Formula  Symmetry  System  Theory  Remark  Result  observed
Ti4InGeN2  P-6m2, hexagonal  -  GGA-PBEsol  -  C33 277.5 GPa; C44 116.2 GPa; Poisson's ratio from the Hill-averaged bulk and shear moduli 0.268; longitudinal wave velocity of the polycrystalline aggregate 6.715 km/s; transverse wave speed c_T in a polycrystalline solid 3.781 km/s; Debye temperature Θ_D from the average sound velocity 529.4 K  -
CuSbSe2  Pnma  on the lattice of CuSbS2  vdW-DF2  -  calculated E_g^dir 0.989 eV  -
AlGaTe2  Cm  -  PET-MAD-S 1.6+D3(BJ) (machine-learned potential)  -  atomic volume 31.0 Å³/atom  -
InGaSSe2  Cc  -1.5% biaxial strain in the (010) plane  r²SCAN+D3(BJ)  -  total energy per atom referenced to zero strain 2.820 meV/atom; direction-averaged in-plane stress σ_ip (positive for tension) -1.201 GPa  -
Rb3K3Te2SSe3  R3, rhombohedral  -  DD-RSH-CAM  -  calculated energy band gap 2.72 eV  -
SrMgIrGa  R3m  -  r²SCAN  doubtful  ⟨v_F⟩ 4.541 10⁵ m/s  -
V2Co3  I4/mmm, tetragonal  -  r²SCAN+rVV10  -  N(E) within ~0.2 eV of E_F 0.832 states/eV per atom; spin polarisation near the Fermi level -7.22 %; highest spin moment of any atom 1.582 Bohr magnetons  -
CdGaSbTe  R3m, rhombohedral  under biaxial strain of +1.5% in the (0001) plane  GGA-PBEsol  -  minimum optical phonon frequency ω_min at the Γ point (imaginary modes negative) 33.86 cm⁻¹  -
Au3AgZn4  R-3m, rhombohedral  at a pressure of 10 GPa  MACE-MPA-0 (machine-learned potential)  -  minimum optical phonon frequency ω_min at the Γ point (imaginary modes negative) 50.84 cm⁻¹  -
ordered In0.4Ga0.6Sb  R3m, rhombohedral  -  PET-OMAD-S (machine-learned potential)  without LO-TO splitting  top zone-centre optical mode 209 cm⁻¹  -
CaFe2Si2  I4/mmm, tetragonal  uniaxial [100] strain of -2%  HSE  doubtful  total energy per atom referenced to zero strain 2.094 meV/atom; uniaxial stress (tension positive) -1.807 GPa  -
Mg5ZnO6  P-4m2, tetragonal  -  PBEsol0  -  atomic volume 14.2 Å³/atom  -
CaLa2Zn3  P4/mmm, tetragonal  -  r²SCAN  -  lattice parameter a 3.736 angstrom; c lattice constant 11.14 angstrom; volumetric mass density 5.491 g/cm^3; average nearest-neighbor distance 3.224 angstrom  -
CdTlF6  R-3  -  HSE12s  -  calculated energy band gap 0.00 eV  -
NaLiTeO4  I-4, tetragonal  uniaxial strain ∥ [110]: +2.4%, transverse dimensions constant  GW (G₀W₀@HSE06)  -  calculated energy band gap 6.86 eV  -
Na2YBiSe4  P2/m, monoclinic  -  HSE  -  volumetric mass density 5.200 g/cm^3; average nearest-neighbor distance 2.928 angstrom; lattice parameter a 7.239 angstrom; unit cell dimension b 4.158 angstrom; c lattice constant 7.400 angstrom; β (conventional cell) 108.9 deg  -
GaAl4N2As3  I-4m2, tetragonal  -  SG4  -  ΔH_f -0.43 eV/atom  -
TaAuAl  I4mm  -  r²SCAN-L  -  calculated energy band gap 0.00 eV  -
Zr2AuB2  Cmmm, orthorhombic  -  rev-vdW-DF2  -  N(E) within ~0.2 eV of E_F 0.514 states/eV per atom  -
ordered PbZnSe1.5Te0.5  C2, monoclinic  -  MACE-MPA-0 (machine-learned potential)  -  atomic volume 32.2 Å³/atom  -
Al4PNSb2  Amm2, orthorhombic  -  HSE  -  bulk elastic modulus 76 GPa  -
Mg4RhNi  P4/mmm, tetragonal  -  r²SCAN  -  electron-phonon resistivity at 300 K 7.2 μΩ·cm  -
ordered AlSI0.5Br0.5  P1, triclinic  -  DFT-LDA  -  calculated energy band gap 1.68 eV  -
BN  F-43m  -  AFQMC  -  atomic volume 5.9 Å³/atom  volume 5.91 Å³/atom (diffraction)
Mg2SeTe  R-3m  -0.5% uniaxial strain along [1-100]  HSE  -  minimum optical phonon frequency ω_min at the Γ point (imaginary modes negative) 74.56 cm⁻¹  -
BaVNiP2  I-4m2, tetragonal  under biaxial strain of +1.6% in the (110) plane  r²SCAN  -  atomic volume 19.9 Å³/atom  -
TiMnRhPb  F-43m, cubic  -  PET-OMat-S (machine-learned potential)  without LO-TO splitting  top zone-centre optical mode 206 cm⁻¹  -
ordered Pt5In0.5Ga0.5  C2/m, monoclinic  -  GGA-PBEsol  -  ΔH_f -0.25 eV/atom  -
TaVSn2  I4mm, tetragonal  at a pressure of 2 GPa  PET-OMAD-S (machine-learned potential)  -  minimum optical phonon frequency ω_min at the Γ point (imaginary modes negative) 71.66 cm⁻¹  -
WPdNi2  I-4m2, tetragonal  -  EAM (force field)  -  C11 116.0 GPa; C12 269.4 GPa; C13 167.0 GPa; C33 280.1 GPa; C44 64.64 GPa  -
InAl2P2As  P3m1  -  GGA-PBEsol  -  bulk elastic modulus 74 GPa  -
TiAlH6  R-3, rhombohedral  -  GGA-PBEsol  doubtful: the cell is unstable against strain in DFT  C11 52.09 GPa; C12 40.58 GPa; C13 28.99 GPa; C33 137.8 GPa; C44 23.07 GPa  -